First-principles data

TaVO5 (P2_1/m, #11), uniaxial strain ε = +1% along [100] by PET-OMat-S (machine-learned potential) -> mean atomic volume 13.4 A^3/atom; vs measured: unstrained TaVO5 (Pnma): volume = 16.19 Å³/atom (diffraction)
W2S3Te (P3m1), -0.5% uniaxial strain along [1-100] by rev-vdW-DF2 -> mean atomic volume 19.5 A^3/atom
Sn3STe2 (I4/mmm, #139) by DFT-PBE -> mean atomic volume 30.2 A^3/atom
Tl4AgInH8 (Cmmm, #65) by WC -> mean atomic volume 17.4 A^3/atom
rhombohedral perovskite cesium trichlorogermanate, -1.5% isotropic strain within the (0001) plane by SevenNet-l3i5 (machine-learned potential) -> mean atomic volume 34.1 A^3/atom
NiCu8Sb3 (I-4m2, #119), uniaxial strain ε = +1% along [001] by DFT-PBEsol -> mean atomic volume 14.0 A^3/atom
Sr2ZrTiO6 (Pmm2, #25), at 6 gigapascals by rigid-ion Morse (force field) (remark: doubtful) -> mean atomic volume 12.9 A^3/atom
RbAuSe (Cmcm), +3% biaxial strain in the (001) plane by DFT-PBEsol -> mean atomic volume 33.1 A^3/atom; vs measured: unstrained RbAuSe (Cmcm): volume = 31.76 Å³/atom (diffraction)
LiMnAsO4 (I-4), -0.8% uniaxial strain along [001] by PET-OMat-S (machine-learned potential) -> mean atomic volume 14.2 A^3/atom
Mn3FeNi12 (P4/mmm, #123), +1.5% isotropic strain within the (001) plane by SevenNet-l3i5 (machine-learned potential) -> mean atomic volume 11.3 A^3/atom
face-centered cubic titanium by LAK -> mean atomic volume 18.3 A^3/atom; vs measured: Ti (P63/mmc): volume = 17.66 Å³/atom (diffraction)
silicon(IV) oxide (I4_1/amd, #141), at 9 gigapascals by DFT-PBEsol -> mean atomic volume 8.3 A^3/atom; vs measured: SiO2 (P3221) at ambient pressure: volume = 13.03 Å³/atom (diffraction)
NbO2 (I41/amd), at 6 GPa by DFT-PBEsol -> mean atomic volume 11.2 A^3/atom; vs measured: NbO2 (I41/a) at ambient pressure: volume = 11.59 Å³/atom (diffraction)
ZrGeSi4N8 (Pm, #6) by PET-MAD-S 1.6 (machine-learned potential) -> mean atomic volume 11.8 A^3/atom
Ti4C3N (R-3m, #166), -2.25% isotropic strain within the (0001) plane by GFN1-xTB (tight binding) -> mean atomic volume 9.4 A^3/atom
Sc2TaNbN4 (P-6m2, #187) by DFT-PBE -> mean atomic volume 10.9 A^3/atom